Simulation summary

With SCAN, we obtain for Lu₄C₃ (I4̄3d, No. 220) a computed band gap of 0.75 eV. Calculations on NaCaAsO₄ (I4̄, No. 82) with WC yield a volume of 17.6 Å³ per atom. Experimentally, NaCaAsO4 (Pnma) has a volume of 14.32 Å³/atom (173 K, diffraction). Calculations on Au₄TeSe₅ (I4/m, No. 87) with DFT-PBEsol (remark: doubtful) yield a mean distance to the nearest neighbour of 2.653 Å. With DFT (LDA), we obtain for Ba₂PdH₄ (I4/mmm, No. 139) a volume of 16.3 Å³ per atom. With PET-OMat-S (machine-learned potential), we obtain for TiIrGe (P-6m2) (+1.5% uniaxial strain along [0001], other dimensions held) (remark: without LO-TO splitting) a top optical phonon of 254 cm⁻¹. With DFT-r2SCAN, we obtain for AlIn3Te4 (Pm-3m) an energy of formation of -0.33 eV per atom. With DFT-r2SCAN, we obtain for YZr4O9 (P1) (at 7.5 GPa) (remark: without LO-TO splitting) a top optical phonon of 684 cm⁻¹. Calculations on Nb₂GaC (R3m, No. 160) with AM05 yield a density of states within about 0.2 eV of the Fermi level of 0.395 states/eV per atom and a mean Fermi velocity of 4.776 10⁵ m/s. With DFT-PBEsol, we obtain for CsSnO₆I (P312, No. 149) a lowest optical phonon at the zone centre (negative if imaginary) of 53.25 cm⁻¹, a mean electronic relative permittivity of 3.099 and a long-wavelength refractive index (mean over directions) of 1.760. With DFT-r2SCAN, we obtain for IrPd (R-3m) a volume of 14.4 Å³ per atom. Calculations on 1T-VSe₂ (P3̄m1, No. 164) (ε_[0001] = -1%, uniaxial) with DFT (LDA) (remark: doubtful) yield a volume of 18.0 Å³ per atom. Calculations on AgIn (Pmma, No. 51) with vdW-DF3-opt1 yield a volume of 19.8 Å³ per atom. With RPA@r2SCAN, we obtain for SrSiSO₆ (P312, No. 149) an energy of formation of -2.22 eV per atom. Calculations on Ga₅In₂As₄Sb₃ (R3m, No. 160) with SevenNet-l3i5 (machine-learned potential) yield an elastic constant C44 of 18.39 GPa, a Poisson's ratio (Hill average) of 0.297, a Vickers hardness (empirical estimate) of 3.039 GPa, a longitudinal speed of sound in a polycrystal of 3.638 km/s, a transverse speed of sound in a polycrystal of 1.954 km/s and an elastic Debye temperature of 214.0 K. With DFT (LDA), we obtain for AlSnO₃ (P3̄1m, No. 162) (keeping the AlGeO₃ lattice) a computed smallest direct gap of 3.305 eV. Calculations on Al₂S₂Se (I4₁md, No. 109) with TASK yield a mean electron mass of 0.43 electron masses.